DFT results

formula & symmetry & system & theory & remark & highest zone-center phonon [cm⁻¹] & experiment \\
\hline
MnRhCoSi & F-43m & - & r2SCAN meta-GGA & without LO-TO splitting & 286 & - \\
MgCd$_{3}$ & #221 & - & DFT (PBEsol) & without LO-TO splitting & 193 & - \\
Ga$_{3}$Al$_{2}$P$_{3}$Sb$_{2}$ & #44 & -3% biaxial strain in the (001) plane, other dimensions held & r2SCAN meta-GGA & without LO-TO splitting & 448 & - \\
InBi & #129 & +0.75% shear strain between [100] and [001] & DFT (PBEsol) & without LO-TO splitting & 117 & - \\
Ni$_{2}$B & #140 & at 4.5 GPa & r2SCAN meta-GGA & without LO-TO splitting & 512 & - \\
rhombohedral KNbO$_{3}$ & #160 & +1.5% uniaxial strain along [1-100], other dimensions held & r2SCAN meta-GGA & without LO-TO splitting & 592 & unstrained KNbO3 (R3m): highest zone-centre phonon = 600 cm⁻¹ (A1(TO) frequency) \\
zinc-blende HgSe & #216 & -1% biaxial strain in the (110) plane & r2SCAN meta-GGA & without LO-TO splitting & 119 & unstrained HgSe (F-43m): highest zone-centre phonon = 132 cm⁻¹ (far-infrared reflectivity) \\
rock-salt InP & - & -2.25% uniaxial strain along [111] & PET-OMat-S (machine-learned potential) & without LO-TO splitting & 142 & unstrained InP (zincblende, F-43m): highest zone-centre phonon = 308.2 cm⁻¹ (4.2 K, quoted from earlier work) \\
Ba$_{3}$SrTa$_{2}$O$_{9}$ & #164 & +1% biaxial strain in the (0001) plane & r2SCAN meta-GGA & without LO-TO splitting & 832 & - \\
Sr$_{2}$Sb$_{2}$O$_{5}$ & #12 & - & DFT (PBEsol) & without LO-TO splitting & 613 & - \\
HfSSe & #11 & - & r²SCAN+rVV10 & without LO-TO splitting & 313 & - \\
VS$_{2}$ & #160 & -3.6% uniaxial strain along [1-100] & HSE06+D3(BJ) & without LO-TO splitting & 493 & unstrained VS2 (P-3m1): highest zone-centre phonon = 390 cm⁻¹ (powder, 5 K, far-infrared absorption in a CsI pellet) \\